Calculated properties

Calculations on BaCoCuP2 (I-4m2) with r²SCAN+rVV10 yield a calculated band gap Eg of 0.0 eV.

With HSE06, we obtain for MgAl (Cmcm) a calculated band gap Eg of 0.0 eV. When MgAl (phase not stated) is measured, the band gap is 0 eV (metallic, no gap).

Calculations on CdBe2S3 (I-4m2) with PBEsol yield a calculated band gap Eg of 2.6 eV.

Calculations on Sr3Sc2O6 (I4/mmm) with HSE06 yield a calculated band gap Eg of 4.0 eV.

Calculations on NiB (nickel monoboride) (P6_3/mmc) with PBEsol+DMFT yield a calculated band gap Eg of 0.0 eV. Experimentally, NiB (Cmcm) has a band gap of 0 eV (metallic, no gap).

Calculations on TiZr2Pt (Ama2) with PBEsol yield a calculated band gap Eg of 0.0 eV.

Calculations on zircon-type lutetium(III) phosphate (I4_1/amd) (uniaxial strain ε = +1.5% along [001]) with sX-LDA yield a calculated band gap Eg of 7.7 eV. In the lab, unstrained LuPO4 (I41/amd) shows a band gap of 8.27 eV (approximate value).

With DD-r²SCANH, we obtain for Ba2HFI2 (P-4m2) a calculated band gap Eg of 5.6 eV.

With RS-DDH, we obtain for BaSrScNbO6 (Cm) (biaxially strained by +1% in the (001) plane, cell otherwise fixed) a calculated band gap Eg of 4.8 eV.

Calculations on WTi3C4 (I4/mmm) with HSE06 yield a calculated band gap Eg of 0.0 eV.

Calculations on AgZrPd2 (P4/mmm) (lattice parameters set to MgZrPd2 values) with HSE06 yield a calculated band gap Eg of 0.0 eV.

Calculations on LaSr4 (R-3m) with PBEsol yield a calculated band gap Eg of 0.0 eV.

With r2SCAN, we obtain for PtGe2 (platinum digermanide) (Pnnm) (biaxially strained by +2% in the (001) plane, cell otherwise fixed) a calculated band gap Eg of 0.0 eV. As measured, unstrained PtGe2 (Pnnm) has a band gap of 0 eV (metallic, no gap).

With PBEsol+D3(BJ), we obtain for ZnIn2SnN4 (I-4) (+4.5% shear strain between [100] and [001]) a calculated band gap Eg of 0.0 eV.

With evGW0@r²SCAN, we obtain for NaInS2 (P-3m1) a calculated band gap Eg of 3.4 eV. Measurements on NaInS2 (R-3m) find a band gap of 2.3 eV.

Calculations on MgHg2ZnTe4 (Pmm2) with r2SCAN yield a calculated band gap Eg of 0.7 eV.

Calculations on MgZnSeS (P1) ((001) biaxial strain, ε = +1.2%) with B3LYP yield a calculated band gap Eg of 3.3 eV.

Calculations on Cu2GeSe3 (copper germanium selenide) (P31m) with HSE06 yield a calculated band gap Eg of 0.0 eV. Measurements on Cu2GeSe3 (monoclinic) find a band gap of 0.78 eV.

With SOGGA11, we obtain for Ge2C (I-4m2) a calculated band gap Eg of 0.0 eV.

With PBE0, we obtain for MgZn2O3 (P3m1) (under 5 GPa) a calculated band gap Eg of 3.8 eV. Experiment gives MgZn2O3 (alloy, P63mc) a band gap of 3.99 eV (film, optical transmission).

Calculations on BaAlGaO4 (Cc) with HSE06 yield a calculated band gap Eg of 5.3 eV.

With N12, we obtain for Zr2Cu3Si (R-3m) a calculated band gap Eg of 0.0 eV.

Calculations on MAX-phase Ti2CGe ((10-10) biaxial strain, ε = +0.5%) with HSE06 yield a calculated band gap Eg of 0.0 eV. In experiments on unstrained Ti2CGe (P63/mmc), the band gap is 0 eV (a metal, no gap).

With evGW0@r²SCAN, we obtain for MgYGaO4 (Imma) a calculated band gap Eg of 5.0 eV.

Calculations on Cu2O (Pn-3m) (at 2 GPa) with LDA yield a calculated band gap Eg of 0.8 eV. As measured, Cu2O (cuprite, Pn-3m) at ambient pressure has a band gap of 2.17 eV.

Calculations on AgPbCl3 (Pm) with optB86b-vdW yield a calculated band gap Eg of 2.6 eV.

Calculations on NaBiZr2O6 (Imm2) with sX-LDA yield a calculated band gap Eg of 4.0 eV.

With rVV10, we obtain for YHBr2 (P6_3/mmc) (biaxially strained by +2.4% in the (0001) plane, cell otherwise fixed) a calculated band gap Eg of 3.3 eV.

Calculations on Ag4S3O3 (P1) (under 2.5 GPa) with HSE06 yield a calculated band gap Eg of 0.9 eV.

Calculations on CrC (chromium monocarbide) (Cmcm) with PBEsol+SOC yield a calculated band gap Eg of 0.0 eV.

Calculations on ZnAl2SnAs4 (I-42m) with r²SCAN+SOC yield a calculated band gap Eg of 1.2 eV.

With WC, we obtain for SiC (Imm2) (-1.5% biaxial strain in the (001) plane) a calculated band gap Eg of 0.3 eV. Measurements on unstrained SiC (hexagonal, P63mc) find a band gap of 2.86 eV (single crystal).